Calculated properties

formula, symmetry, case, functional, remark, highest zone-center phonon frequency [cm-1], expt.
cubic BaF2, Fm-3m, at a pressure of 6 GPa, PBEsol, without LO-TO splitting, 278, "BaF2 (fluorite, Fm-3m) at ambient pressure: highest zone-centre phonon = 240.9 cm⁻¹ (single crystal, 300 K, Raman spectroscopy)"
PtAl, R-3m, -, PBEsol, without LO-TO splitting, 313, -
trigonal ordered ZnS0.5Se0.5, P3m1, -, PET-OMAD-S (machine-learned potential), without LO-TO splitting, 300, -
trigonal Cd2CaAs2, P-3m1, -, PET-OMAD-S (machine-learned potential), without LO-TO splitting, 188, -
trigonal NbTiN2, P-3m1, -, PBEsol, without LO-TO splitting, 691, -
hexagonal WTa2CN2, P-6m2, -, PBEsol, without LO-TO splitting, 711, -
rock-salt ZrC, Fm-3m, -1.5% biaxial strain in the (001) plane, r2SCAN, without LO-TO splitting, 447, "unstrained ZrC (Fm-3m): zone-centre TO phonon = 13 THz, or 434 cm⁻¹ (zone-centre optical mode, TO and LO not distinguished)"
trigonal Sn2PtPd, P-3m1, -, r2SCAN, without LO-TO splitting, 206, -